r2SCAN+DMFT on the frontier bands at 600 K, paramagnetic gives CaMoO3 (Pnma) (bands: r2scan, kelvin: 600) a calculated electronic gap of the paramagnetic phase from dynamical mean-field theory applied to the frontier bands of 0.0 eV and a persistent local magnetic moment along one axis in the paramagnetic state (frontier-band DMFT) of 1.1 Bohr magnetons.
r2SCAN+DMFT on the frontier bands at 600 K with U = 3.5 eV and J = 0.45 eV, paramagnetic predicts that V2O3 (C2/c) (u: 3.5, j: 0.45, bands: r2scan, kelvin: 600) has a calculated electronic gap of the paramagnetic phase from dynamical mean-field theory applied to the frontier bands of 0.0 eV and a persistent local magnetic moment along one axis in the paramagnetic state (frontier-band DMFT) of 1.7 Bohr magnetons. In the lab, V2O3 (monoclinic, antiferromagnetic insulator, C2/c) shows a band gap of 0.75 eV (single crystal, optical conductivity).
r2SCAN+DMFT on the frontier bands at 600 K, paramagnetic predicts that KO3Tc (Pm-3m) (bands: r2scan, kelvin: 600) has a calculated electronic gap of the paramagnetic phase from dynamical mean-field theory applied to the frontier bands of 0.0 eV, a mass enhancement factor from dynamical mean-field theory applied to the frontier bands of 1.5, a γ per f.u. (DMFT, frontier bands) of 6.3 mJ/(mol K²) and a persistent local magnetic moment along one axis in the paramagnetic state (frontier-band DMFT) of 0.4 Bohr magnetons.
r2SCAN+DMFT on the frontier bands at 600 K, paramagnetic predicts that LiTiO2 (Fd-3m) (bands: r2scan, kelvin: 600) has a calculated electronic gap of the paramagnetic phase from dynamical mean-field theory applied to the frontier bands of 0.0 eV.
r2SCAN+DMFT on the frontier bands at 600 K, paramagnetic predicts that MoOBr2 (molybdenum oxydibromide) (Immm) (bands: r2scan, kelvin: 600) has a calculated electronic gap of the paramagnetic phase from dynamical mean-field theory applied to the frontier bands of 0.0 eV and a persistent local magnetic moment along one axis in the paramagnetic state (frontier-band DMFT) of 0.7 Bohr magnetons.
r2SCAN+DMFT on the frontier bands at 600 K, paramagnetic predicts that CsFe3Mo2O11 (P321) (bands: r2scan, kelvin: 600) has a calculated electronic gap of the paramagnetic phase from dynamical mean-field theory applied to the frontier bands of 3.0 eV and a persistent local magnetic moment along one axis in the paramagnetic state (frontier-band DMFT) of 4.9 Bohr magnetons.
r2SCAN+DMFT on the frontier bands at 600 K, paramagnetic predicts that Ba3LiNb4O15Ru (Pmc2_1) (bands: r2scan, kelvin: 600) has a calculated electronic gap of the paramagnetic phase from dynamical mean-field theory applied to the frontier bands of 0.0 eV.
r2SCAN+DMFT on the frontier bands at 600 K, paramagnetic predicts that BrLiMnS (Pmn2_1) (bands: r2scan, kelvin: 600) has a calculated electronic gap of the paramagnetic phase from dynamical mean-field theory applied to the frontier bands of 4.5 eV and a persistent local magnetic moment along one axis in the paramagnetic state (frontier-band DMFT) of 5 Bohr magnetons.
r2SCAN+DMFT on the frontier bands at 600 K, paramagnetic predicts that 2H-vanadium disulfide (P6_3/mmc) (bands: r2scan, kelvin: 600) has a calculated electronic gap of the paramagnetic phase from dynamical mean-field theory applied to the frontier bands of 0.0 eV, a mass enhancement factor from dynamical mean-field theory applied to the frontier bands of 1.2, a γ per f.u. (DMFT, frontier bands) of 8.2 mJ/(mol K²) and a persistent local magnetic moment along one axis in the paramagnetic state (frontier-band DMFT) of 0.3 Bohr magnetons.
PBEsol+DMFT on the frontier bands at 600 K, paramagnetic predicts that Ba3O7V2 (I4/mmm) (bands: pbesol, kelvin: 600) has a calculated electronic gap of the paramagnetic phase from dynamical mean-field theory applied to the frontier bands of 0.0 eV, a mass enhancement factor from dynamical mean-field theory applied to the frontier bands of 3.2, a γ per f.u. (DMFT, frontier bands) of 35.2 mJ/(mol K²) and a persistent local magnetic moment along one axis in the paramagnetic state (frontier-band DMFT) of 0.7 Bohr magnetons.
r2SCAN+DMFT on the frontier bands at 600 K with U = 4.6 eV and J = 0.46 eV, paramagnetic gives cubic perovskite BaMoO3 (u: 4.6, j: 0.46, bands: r2scan, kelvin: 600) a calculated electronic gap of the paramagnetic phase from dynamical mean-field theory applied to the frontier bands of 0.0 eV and a persistent local magnetic moment along one axis in the paramagnetic state (frontier-band DMFT) of 1 Bohr magnetons.